First-principles data

With DFT-r2SCAN, we obtain for AgAlSnS4 in I-4 ((001) biaxial strain, ε = -0.8%) (remark: without LO-TO splitting) a top zone-centre optical mode of 446 cm⁻¹. Calculations on α-Mg2C3 with DFT-r2SCAN (remark: without LO-TO splitting) yield a top zone-centre optical mode of 1753 cm⁻¹. With DFT-r2SCAN, we obtain for Y6BiO12 in R-3 (ε_[0001] = -0.8%, uniaxial) (remark: without LO-TO splitting) a top zone-centre optical mode of 636 cm⁻¹. Calculations on CaSn in Cmcm with DFT-PBEsol (remark: without LO-TO splitting) yield a top zone-centre optical mode of 183 cm⁻¹. With BEEF-vdW, we obtain for CdHf3N4 in Pm-3m (remark: without LO-TO splitting) a top zone-centre optical mode of 551 cm⁻¹. Calculations on Sc4P3Se in I4/mmm with DFT-PBEsol (remark: without LO-TO splitting) yield a top zone-centre optical mode of 357 cm⁻¹. Calculations on chalcopyrite MgGeP2 ([100]–[001] shear strain: +2.25%) with MACE-MPA-0 (machine-learned potential) (remark: without LO-TO splitting) yield a top zone-centre optical mode of 340 cm⁻¹. Calculations on AgYSSe in R3m (in the NaYSSe lattice) with DFT-r2SCAN (remark: without LO-TO splitting) yield a top zone-centre optical mode of 238 cm⁻¹. With DFT-PBEsol, we obtain for ordered In0.4Ga0.4Al0.2N in Imm2 (remark: without LO-TO splitting) a top zone-centre optical mode of 695 cm⁻¹. Calculations on ordered InSbS1.5Se1.5 in R3m ((0001) biaxial strain, ε = +2%) with r2SCAN+D3(BJ) (remark: without LO-TO splitting) yield a top zone-centre optical mode of 264 cm⁻¹. Calculations on HfCoNiSi3 in R3m with PET-OMat-S (machine-learned potential) (remark: without LO-TO splitting) yield a top zone-centre optical mode of 335 cm⁻¹. With DFT-PBEsol, we obtain for Pb4SiGe3 in P3m1 (-1.5% biaxial strain in the (10-10) plane) (remark: without LO-TO splitting) a top zone-centre optical mode of 331 cm⁻¹. With DFT-PBEsol, we obtain for V2SiMoC4 in P3m1 (-1% biaxial strain in the (0001) plane) (remark: without LO-TO splitting) a top zone-centre optical mode of 760 cm⁻¹. Calculations on CrP2 in P-6m2 with DFT-r2SCAN (remark: without LO-TO splitting) yield a top zone-centre optical mode of 531 cm⁻¹. Calculations on CuBOSe in Cc (under 3 GPa pressure) with DFT-r2SCAN (remark: without LO-TO splitting) yield a top zone-centre optical mode of 1163 cm⁻¹. Calculations on IrPt2Sn in P4/mmm with DFT-PBEsol (remark: without LO-TO splitting) yield a top zone-centre optical mode of 191 cm⁻¹. Calculations on Ti2Fe3P2 in R3m with DFT-HSE06 (remark: without LO-TO splitting) yield a top zone-centre optical mode of 401 cm⁻¹. With DFT-r2SCAN, we obtain for MgGa2SiN4 in I-42m (under 9 GPa pressure) (remark: without LO-TO splitting) a top zone-centre optical mode of 848 cm⁻¹. Calculations on In4SSe in C2/m (+1% biaxial strain in the (001) plane) with DFT-PBEsol (remark: without LO-TO splitting) yield a top zone-centre optical mode of 182 cm⁻¹. Calculations on GaAlAsSb in R3m (+1.5% shear strain between [11-20] and [0001]) with DFT-PBEsol (remark: without LO-TO splitting) yield a top zone-centre optical mode of 358 cm⁻¹. With DFT-PBEsol, we obtain for PbZn2CdSe2Te2 in Cm (remark: without LO-TO splitting) a top zone-centre optical mode of 227 cm⁻¹. Calculations on Hf2Zr2C in P-3m1 with DFT-r2SCAN (remark: without LO-TO splitting) yield a top zone-centre optical mode of 561 cm⁻¹. With PET-OMat-S (machine-learned potential), we obtain for LuScB2O6 in R-3 (ε_[0001] = -0.5%, uniaxial) (remark: without LO-TO splitting) a top zone-centre optical mode of 1200 cm⁻¹. Calculations on cubic BAs in F-43m with DFT-PBEsol (remark: without LO-TO splitting) yield a top zone-centre optical mode of 693 cm⁻¹. When BAs (F-43m) is measured, the highest zone-centre phonon is 698 cm⁻¹ (zinc blende, single crystal, 294 K, Raman spectroscopy).